1. L10 NiFe (P4/mmm), +3% uniaxial strain along [100]: r²SCAN (remark: not the ground state) DOS within ~0.4 eV of E_F 0.879 states/eV per atom, spin polarisation near the Fermi level 7.00 %, largest local magnetic moment (spin contribution) 2.976 Bohr magnetons; vs experiment: unstrained NiFe (alloy, Fm-3m): ordered moment = 2.6 μB (for Fe, neutron diffuse scattering)
2. CaSe₄V₂ (Pnma, no. 62): optB88-vdW (remark: doubtful: the average over energy may be far from the value at the Fermi level itself, and can even change the other way) DOS within ~0.4 eV of E_F 0.717 states/eV per atom
3. CoTaTe₅ (Cmcm, no. 63): rev-vdW-DF2 (remark: doubtful) DOS within ~0.4 eV of E_F 0.578 states/eV per atom
4. FeMnNi₉Pt (P4mm, no. 99): WC DOS within ~0.4 eV of E_F 1.148 states/eV per atom, spin polarisation near the Fermi level -32.89 %, largest local magnetic moment (spin contribution) 3.268 Bohr magnetons
5. Co₃Fe₃Ni₅Pd (Pmm2, no. 25), 4 GPa: SOGGA DOS within ~0.4 eV of E_F 0.841 states/eV per atom, spin polarisation near the Fermi level -50.33 %, largest local magnetic moment (spin contribution) 2.815 Bohr magnetons
6. CN₅NbTaW₄ (Pm, no. 6): HSE DOS within ~0.4 eV of E_F 0.303 states/eV per atom
7. In3Ga3PSb5 (Pmm2), -3.6% biaxial strain in the (001) plane: LDA DOS within ~0.4 eV of E_F 0.380 states/eV per atom
8. MgPd2Zn (P4/mmm), P4/mmm order with 67% unlike pairs: r²SCAN (remark: doubtful: the k-mesh, or the interpolation on it, may be too coarse) DOS within ~0.4 eV of E_F 0.265 states/eV per atom, energy difference ΔE with respect to the Fm3̄m ordered configuration -7.819 meV/atom
9. Al₂MoTi₃ (Cmmm, no. 65): OFR2 DOS within ~0.4 eV of E_F 0.614 states/eV per atom
10. FeZn₁₃ (C2/m, no. 12), -1.2% biaxial strain parallel to (001): LDA DOS within ~0.4 eV of E_F 0.288 states/eV per atom
11. AuCd₂Co₂RhTa₂ (P4̄m2, no. 115), (110) plane strained biaxially by +3%, remaining dimensions unchanged: BEEF-vdW DOS within ~0.4 eV of E_F 0.653 states/eV per atom, spin polarisation near the Fermi level -1.15 %, largest local magnetic moment (spin contribution) 1.214 Bohr magnetons
12. Au₃CuIr₄Ni₂Pt₆ (P1, no. 1), 6 GPa: LDA DOS within ~0.4 eV of E_F 1.158 states/eV per atom